Calculated properties

- SiGe5P8 (space group Pm): AM05 mean atomic volume 23 Å3/atom
- In2GaSb3 (space group P3m1): PET-OMAD-S (machine-learned potential) elastic modulus C44 19.48 GPa, Hill-averaged Poisson ratio 0.285, theoretical Vickers hardness (Hv, empirical model) 3.282 GPa, longitudinal wave speed cL in a polycrystal 3.578 km/s, polycrystalline transverse sound velocity 1.961 km/s, Debye temperature derived from elastic moduli 203.9 K
- ScNbSe4 (space group P-6m2): LDA (remark: doubtful: it includes the strain energy of another functional's geometry) E_form -1.0 eV atom⁻¹
- Ti4C3N (space group Pm-3m): PBEsol mean atomic volume 10 Å3/atom
- alpha-tantalum: r2SCAN bulk elastic modulus 203 GPa [observed: bulk modulus = 200 GPa]
- PbCd4S5 (space group C2/m): SevenNet-l3i5 (machine-learned potential) mean atomic volume 22 Å3/atom
- Li5AgCl6 (space group P-3m1): PBEsol E_form -1.6 eV atom⁻¹
- CsSr4 (space group R-3m): rev-vdW-DF2 E_form 0.1 eV atom⁻¹
- BiSbTe3 (space group C2/m): PBE (remark: doubtful: it includes the strain energy of another functional's geometry) E_form -0.2 eV atom⁻¹
- B3AlN2P2 (space group P3m1): PBE E_form -0.6 eV atom⁻¹
- NaCrMn3O8 (space group P-1): PET-OMat-S (machine-learned potential) mean atomic volume 13 Å3/atom
- Cd3HgS4 (space group P3m1), under uniaxial strain of +2% in the [11-20] direction: PBEsol mean atomic volume 25 Å3/atom
- Be4SeS3 (space group P-43m): r2SCAN (remark: without LO-TO splitting) top zone-centre optical mode 662 cm⁻¹
- Na2HgO2 (space group I4/mmm), +2.4% biaxial strain parallel to (001): LDA electron band mass 0.63 m_e
- RuPtAgAl (space group P4/nmm): PBEsol (remark: doubtful) net spin moment 0.1 μB per atom
- Sr2HfSnO6 (space group C2/m), +2% biaxial strain parallel to (001): PBE mean atomic volume 14 Å3/atom
- HfTi7Si8 (space group Pm), under uniaxial strain of +1% in the [010] direction: r2SCAN distance from Hf to its farthest first-shell neighbor 2.812 angstrom, mean lateral strain ε_lat -0.282 %
- AlB3As4 (space group Imm2): r2SCAN+rVV10 calculated energy gap 0.0 eV
- Ag2ClI (space group P3m1): GFN1-xTB (tight binding) electron band mass 0.69 m_e
- Pt3Fe (space group Pm-3m), cell parameters taken from Ni3Fe: SCAN net spin moment 1.0 μB per atom [observed: unstrained Pt3Fe (disordered fcc, Fm-3m): saturation moment per atom = 1 μB (disordered by cold working, low temperature)]
- PrPt4In (space group F-43m), +0.5% biaxial strain in the (001) plane: PBEsol density of electronic states g(E) within roughly 0.2 eV on either side of the Fermi level 1.724 states/eV per atom, spin polarization near the Fermi level 71.76 %, largest single-site spin moment (m_max) 1.831 μB, E_strain 0.630 meV atom⁻¹, direction-averaged in-plane stress σip (positive for tension) 1.126 GPa
- PdNi3Si4 (space group Pm), under uniaxial strain of +1% in the [001] direction: PBEsol mean atomic volume 13 Å3/atom
- Ruddlesden–Popper Sr3Ti2O7 (space group I4/mmm): PBEsol electron band mass 0.57 m_e
- WMoSe4, nanosheet: PBEsol IP 5.0 eV
- AgInPCl (space group P-6m2), pressure: 4 GPa: PBE mean atomic volume 24 Å3/atom
- Ta2TiN3 (space group P-6): optB88-vdW calculated energy gap 0.0 eV
- InGa2AlP4 (space group Amm2), -1% biaxial strain parallel to (100): GW (G0W0 from PBE) calculated energy gap 1.9 eV
- LiLaHfZrO6 (space group I-4): SCAN calculated energy gap 4.3 eV
- LaYTe3 (space group P3m1): SCAN electron band mass 0.38 m_e
- LuAlHfO5 (space group Amm2), at 6 GPa: r2SCAN calculated energy gap 4.0 eV
- GaAl2As2Sb (space group P3m1): r2SCAN bulk elastic modulus 65 GPa
- cubic perovskite strontium hafnate: PET-OMAD-S (machine-learned potential) lowest optical-branch frequency at the BZ center (negative for an imaginary mode) -49.54 cm⁻¹